Q: What does PET-OMat-S (machine-learned potential) give for Na2CoS2 [Ibam]?
A: The mean atomic volume is 19.9 Å³/atom.

Q: What does DFT-PBEsol give for FeCo2Te4 [C2/m, monoclinic]?
A: The mean atomic volume is 18.7 Å³/atom.

Q: What does DFT-HSE06 give for YNi2B2 [Fddd, orthorhombic] (uniaxial strain ∥ [001]: -1%)?
A: The mean atomic volume is 12.1 Å³/atom.

Q: What does Stillinger-Weber (force field) give for Hg3CdS2Se2 [Cmm2, orthorhombic]?
A: The mean atomic volume is 26.5 Å³/atom.

Q: What does AM05 give for CaOF [C2/m, monoclinic]?
A: The mean atomic volume is 13.0 Å³/atom.

Task: estimate the DFT-PBEsol result for NbMoAl6 [P4/mmm, tetragonal].
Answer: mean atomic volume 15.2 Å³/atom

Q: What does DFT-PBEsol give for IrMn3Ag2 [Pm, monoclinic] (ε_biax = -2% in the (001) plane)?
A: The mean atomic volume is 14.3 Å³/atom.

Q: What does DFT-PBEsol give for ScInS2 [R3m, rhombohedral]?
A: The mean atomic volume is 21.5 Å³/atom.

Q: What does MACE-MPA-0 (machine-learned potential) give for UNiSb [P63/mmc, hexagonal]?
A: The mean atomic volume is 19.3 Å³/atom.

Q: What does DFT-r2SCAN give for K2Zr2O5 [C2/m]?
A: The mean atomic volume is 18.4 Å³/atom.
In experiments on K2Zr2O5 (Pnna), the volume is 15.36 Å³/atom (diffraction).

Task: estimate the MACE-MPA-0 (machine-learned potential) result for KRb3Na2Ir2Br12 [Cm, monoclinic].
Answer: mean atomic volume 36.6 Å³/atom

Q: What does DFT-r2SCAN give for V5IrSi2 [P-4m2]?
A: The mean atomic volume is 12.8 Å³/atom.